Computed values

A (110) slab of MgTi₄Rh₅ [P4/mmm] (4.4 Å thick layer) was studied in HSE06, where its work function equals 4.20 eV.

Within PBEsol, Mg4YPt2 [P42/mnm] is found to have a density of states within about 0.4 eV of the Fermi level of 0.531 states/eV per atom.

Within r2SCAN, a manganese-on-iron substitution (site 2 of 5) in Fe₅Co₃B₈ [Pmm2] (x_Mn = 20%) is found to have a density of states within about 0.4 eV of the Fermi level of 0.497 states/eV per atom, a spin polarisation near the Fermi level of -19.31 %, a net spin moment of the cell of 6.972 μB and a largest spin moment on one atom of 2.308 μB.

The (11-20) surface of CsSrBr3 [R3c] (8.4 Å film) was studied in PBEsol+D3(BJ), where its electron affinity equals 1.78 eV.

niobium(V) oxide [P2₁/m] was studied in MS1 (remark: doubtful: it includes the strain energy of another functional's geometry), where its energy of formation equals -2.74 eV per atom. In experiments on Nb2O5 (phase not stated), the formation enthalpy is -1905.8 kJ/mol.

Within LAK, a neutral Rb-on-K antisite in RbKCa2Sb2 [P4mm] (24-atom cell, from the pure elements) (remark: doubtful: it includes the strain energy of another functional's geometry) is found to have a defect formation energy of -0.05 eV.

A (100) film of MnAl₃ (around 9 angstroms thick, outermost aluminum swapped out for gallium) was studied in PBEsol+DMFT, where its largest lasting moment of a d shell in the paramagnet equals 3.019 μB and its largest instantaneous moment of a d shell equals 3.264 μB.

Within PBEsol, a (110) film of PdNi₄ (parent-cubic {210} orientation, thickness of about 8 Å, with replacement of the outermost nickel by platinum) is found to have a mean distance to the nearest neighbour of 2.452 Å, a height between the outermost atoms of 7.297 Å and a distance from a replaced site to the nearest atom of the rest of the film of 2.459 Å.

A niobium-on-molybdenum substitution in VMoSb₄ [Cm] (1 of 6 replaced) was studied in mBEEF, where its density of states within about 0.4 eV of the Fermi level equals 0.458 states/eV per atom.

Within rev-vdW-DF2, a sheet of GeTe [P212121] (1 layer) is found to have a mean distance to the nearest neighbour of 2.645 Å, a height between the outermost atoms of 3.483 Å, a lattice constant a of 4.701 Å and a lattice constant b of 8.667 Å.

Within r2SCAN+D3(BJ)-ATM, RaBe₂P₂ [I4/mmm] is found to have a calculated band gap of 0.67 eV.

Within HLE17, a bromine-on-phosphorus substitution in wurtzite boron phosphide (x_Br = 4.17%) is found to have a net spin moment of the cell of 0.000 μB and a largest spin moment on one atom of 0.000 μB.

Within r2SCAN+rVV10, a neutral vacancy on the hydrogen sublattice in H₂Pb₃O₃I₂ [P-1] (supercell size: 40 atoms, reference: pure elements) is found to have a defect formation energy of 2.21 eV.

Within r2SCAN, an arsenic-on-silicon substitution (site 2 of 2) in Ca₂AgSi₃ [Fmmm] (1 of 12 replaced) is found to have a density of states within about 0.4 eV of the Fermi level of 0.232 states/eV per atom.

The (010) surface of GeSe [Imm2] (15.8 Å film) was studied in r2SCAN, where its ionization potential equals 5.31 eV. As measured, GeSe (orthorhombic (GeS-type, Pnma)) has an ionisation energy of 5.47 eV (photoemission).

Within HSE06, a neutral Se vacancy (site 2 of 2) in Y6GeP2Se3 [P-1] (36-atom cell, from the pure elements) (remark: doubtful: it includes the strain energy of another functional's geometry) is found to have a defect formation energy of 4.55 eV.